First-principles data

At the r2SCAN level, Ga₄Au₃PdY₂ (P4̄m2, tetragonal) (lattice parameters set to Y₂PdCu₃Ga₄ values) (remark: doubtful: the result may have an error that comes from the set-up or the analysis) shows a bulk modulus of 151 GPa.
At the GFN1-xTB (tight binding) level, Ir₈Nb (I4/mmm, tetragonal) (remark: without LO-TO splitting) shows a highest zone-center phonon of 171 cm⁻¹.
At the HSE12s level, UAs₂ (uranium diarsenide) (Pnma, orthorhombic) shows a magnetic moment of 0.67 μB per atom.
At the PBEsol level, Cu₃Te₂ (Cmcm, orthorhombic) (lattice parameters set to Pd₃Te₂ values) shows a density of states within about 0.2 eV of the Fermi level of 0.533 states/eV per atom.
At the AM05 level, CsLuCl2Br2 (R3m) (at 1.5 GPa) shows a hole mass (harmonic mean over directions) of 1.683 m_e.
According to MACE-MPA-0 (machine-learned potential), Nb4Mo2Co7 (R3m) has a bulk modulus of 208 GPa.
According to PET-MAD-S 1.6 (machine-learned potential), Au4Cu3 (I4/mmm) (remark: doubtful: it relaxed to a cell whose proportions differ from the given one's by over 8%) has a bulk modulus of 125 GPa.
According to HSE06, Sn₄SeS₃ (Pm, monoclinic) ((010) biaxial strain, ε_∥ = -3.6%, ε_⊥ = 0) has a calculated smallest direct gap of 0.750 eV. Experimentally, SnS0.75Se0.25 (alloy, orthorhombic, Pnma) has a smallest direct gap of 1.2 eV (film, UV-Vis transmission).
According to HSEsol, Al₅Ir₂NiCo₂ (P1̄, triclinic) (C2/m ordering) has a magnetic moment of 0.22 μB per atom.
According to HSE06, NaAgBaFeV2O8 (P3m1) (+1% biaxial strain in the (0001) plane) has a lattice constant a of 5.582 Å, a lattice constant c of 6.903 Å, a density of 4.938 g/cm³, a mean distance to the nearest neighbour of 1.883 Å and a strain normal to the (0001) plane of -0.723 %.
According to r2SCAN, Ta₅V₃ (P4/mmm, tetragonal) has a refractive index at 193 nm of 1.393.
At the PBEsol+DMFT level, CuAuCl₆ (R3̄, rhombohedral) shows a largest lasting moment of a d shell in the paramagnet of 0.000 μB and a largest instantaneous moment of a d shell of 0.255 μB.
According to PET-OMat-S (machine-learned potential), CuCo₂VZr₂ (P2₁/m, monoclinic) has a volume of 14.7 Å³ per atom.
According to r2SCAN, Hg3Zn4Te7 (R3m) (-3% biaxial strain in the (0001) plane) has a strain normal to the (0001) plane of 2.092 %.
According to r2SCAN, ZnMgSe₂ (P6̄m2, hexagonal) has a bulk modulus of 56 GPa.
According to PBEsol, V₃WO₈ (Cmmm, orthorhombic) ((001) biaxial strain, ε_∥ = +2%, ε_⊥ = 0) has a magnetic moment of 0.38 μB per atom.